First-principles data

1. Li4HF3 (space group Pm-3m), -1.5% uniaxial strain along [111]: rSCAN hole mass (harmonic mean over directions) 2.126 m_e
2. tetragonal rubidium strontium chloride RbSrCl3 (space group P4/mbm): HSE06+BSE refractive index at 589 nm with excitons 1.736
3. Rb3MnCl5 (space group I4/mcm): HSE06 calculated band gap 5.35 eV
4. monoclinic C6H3F3 (space group C2/c), at 6 GPa: rVV10 (remark: doubtful) hole mass (harmonic mean over directions) 3.614 m_e
5. tetragonal fluorine (space group I4/m): r2SCAN+D3(BJ) calculated smallest direct gap 3.811 eV
6. tetragonal HfCrIr6 intermetallic (space group P4/mmm): SevenNet-l3i5 (machine-learned potential) formation energy -0.46 eV per atom
7. CuFe3PtNi (space group Pm): LAK magnetic moment 1.63 μB per atom
8. monoclinic ZrTaAg8 intermetallic (space group C2/m): PET-MAD-S 1.6 (machine-learned potential) shear modulus (Hill average) 38.22 GPa, Young's modulus (Hill average) 104.1 GPa, Poisson's ratio (Hill average) 0.362, longitudinal speed of sound in a polycrystal 4.073 km/s, transverse speed of sound in a polycrystal 1.894 km/s, elastic Debye temperature 243.7 K
9. NiAs-type aluminum arsenide, +1% uniaxial strain along [0001]: HSEsol+SOC calculated band gap 0.00 eV; vs experimental value: unstrained AlAs (F-43m): band gap 2.16 eV
10. ReRh5Ni2 (space group I4/mmm), at 16 GPa: r²SCAN magnetic moment 0.19 μB per atom
11. orthorhombic Mg2TiSiN4 (space group Pmn21), +1.5% biaxial strain in the (001) plane: DD-RSH-CAM calculated smallest direct gap 5.042 eV
12. YbBiO2 (space group R-3m): PBEsol density of states within about 0.2 eV of the Fermi level 0.276 states/eV per atom, mean Fermi velocity 5.359 10⁵ m/s
13. orthorhombic barium germanide BaGe6 (space group Cmcm): vdW-DF2 calculated band gap 0.00 eV
14. IrCo2Ni2Si10 (space group R3m): MACE-MPA-0 (machine-learned potential) bulk modulus 180 GPa
15. monoclinic Si5C (space group P2/m), -0.75% biaxial strain in the (001) plane: PBEsol density of states within about 0.4 eV of the Fermi level 0.141 states/eV per atom
16. rhombohedral CaNi3SiGe3O12 (space group R-3): PBEsol (remark: doubtful: the cell isn't fully relaxed) calculated band gap 0.69 eV